Simulation summary

Formula & Space group & Method & Result & experimental value \\
\hline
Nowotny–Juza lithium zinc arsenide & - & DFT-r2SCAN & rate of change of the band gap with pressure 86.9 meV/GPa; computed volume deformation potential of the band gap a$_V$ -5.31 eV; computed derivative of the smallest direct gap with respect to ln V -5.31 eV; B 61.1 GPa & - \\
CsRe(H3PO4)(HPO4)2 & P-1 & DFT-r2SCAN & rate of change of the band gap with pressure -3.5 meV/GPa; computed volume deformation potential of the band gap a$_V$ 0.07 eV; computed derivative of the smallest direct gap with respect to ln V 0.09 eV; logarithmic volume derivative of the magnetic moment 0.00; B 20.7 GPa & - \\
Cu$_2$Se$_2$SnTe$_2$Zn & C2, No. 5 & r2SCAN+rVV10 & rate of change of the band gap with pressure 23.8 meV/GPa; computed volume deformation potential of the band gap a$_V$ -1.44 eV; computed derivative of the smallest direct gap with respect to ln V -1.44 eV; B 60.3 GPa & - \\
lithium antimonate & Pnna, No. 52 & DFT-r2SCAN & rate of change of the band gap with pressure 57.8 meV/GPa; computed volume deformation potential of the band gap a$_V$ -6.37 eV; computed derivative of the smallest direct gap with respect to ln V -6.37 eV; B 110 GPa & - \\
Ge$_2$K$_2$O$_7$Pb$_2$ & P-3, No. 147 & DFT-r2SCAN & rate of change of the band gap with pressure -53.3 meV/GPa; computed volume deformation potential of the band gap a$_V$ 2.21 eV; computed derivative of the smallest direct gap with respect to ln V 0.80 eV; B 41.4 GPa & - \\
12R-Ba4CeMn3O12 & - & r2SCAN+U & rate of change of the band gap with pressure 38.7 meV/GPa; computed volume deformation potential of the band gap a$_V$ -4.81 eV; computed derivative of the smallest direct gap with respect to ln V -4.81 eV; logarithmic volume derivative of the magnetic moment 0.36; B 124 GPa & - \\
C$_{14}$H$_{28}$Co$_3$N$_6$O$_{20}$P$_4$ & P-1, No. 2 & r2SCAN+rVV10 & rate of change of the band gap with pressure -0.5 meV/GPa; computed volume deformation potential of the band gap a$_V$ 0.01 eV; computed derivative of the smallest direct gap with respect to ln V 0.03 eV; logarithmic volume derivative of the magnetic moment -0.01; B 21.7 GPa & - \\
H$_{14}$N$_6$Na$_2$Ni & I4/m, No. 87 & r2SCAN+rVV10 & rate of change of the band gap with pressure 246 meV/GPa; computed volume deformation potential of the band gap a$_V$ -3.22 eV; computed derivative of the smallest direct gap with respect to ln V -3.22 eV; B 13.1 GPa & - \\
Co$_2$CrS$_4$ & Imma, No. 74 & DFT-r2SCAN & rate of change of the band gap with pressure -37.4 meV/GPa; computed volume deformation potential of the band gap a$_V$ 3.69 eV; computed derivative of the smallest direct gap with respect to ln V 3.46 eV; logarithmic volume derivative of the magnetic moment 0.56; B 98.6 GPa & - \\
Cu$_2$Se$_2$SiTe$_2$Zn & C2, No. 5 & DFT-r2SCAN & rate of change of the band gap with pressure 59.5 meV/GPa; computed volume deformation potential of the band gap a$_V$ -3.76 eV; computed derivative of the smallest direct gap with respect to ln V -3.76 eV; B 63.2 GPa & - \\
magnesium iron hexahydride & Fm-3m, No. 225 & DFT-r2SCAN & rate of change of the band gap with pressure 11.0 meV/GPa; computed volume deformation potential of the band gap a$_V$ -0.94 eV; computed derivative of the smallest direct gap with respect to ln V -0.94 eV; B 85.4 GPa & bulk modulus = 75.4 GPa (powder, high-pressure synchrotron X-ray diffraction) \\
EuO$_6$RhSr$_3$ & R-3c, No. 167 & DFT-r2SCAN & rate of change of the band gap with pressure 7.9 meV/GPa; computed volume deformation potential of the band gap a$_V$ -0.90 eV; computed derivative of the smallest direct gap with respect to ln V -0.89 eV; logarithmic volume derivative of the magnetic moment 0.07; B 114 GPa & - \\
Ba$_4$N$_4$V & P-1, No. 2 & DFT-r2SCAN & rate of change of the band gap with pressure 68.2 meV/GPa; computed volume deformation potential of the band gap a$_V$ -2.16 eV; computed derivative of the smallest direct gap with respect to ln V -1.41 eV; B 31.7 GPa & - \\
AgMoO$_6$Te & P-31c, No. 163 & DFT-r2SCAN & rate of change of the band gap with pressure -9.0 meV/GPa; computed volume deformation potential of the band gap a$_V$ 0.51 eV; computed derivative of the smallest direct gap with respect to ln V 0.38 eV; logarithmic volume derivative of the magnetic moment -0.08; B 56.8 GPa & - \\
nickel thiophosphate & R-3, No. 148 & r2SCAN+rVV10 & rate of change of the band gap with pressure -41.6 meV/GPa; computed volume deformation potential of the band gap a$_V$ 1.19 eV; computed derivative of the smallest direct gap with respect to ln V 1.36 eV; logarithmic volume derivative of the magnetic moment 0.10; B 28.6 GPa & - \\
BiCaO$_6$Ta & P-31c, No. 163 & DFT-r2SCAN & rate of change of the band gap with pressure 25.4 meV/GPa; computed volume deformation potential of the band gap a$_V$ -2.19 eV; computed derivative of the smallest direct gap with respect to ln V -2.44 eV; B 86.2 GPa & - \\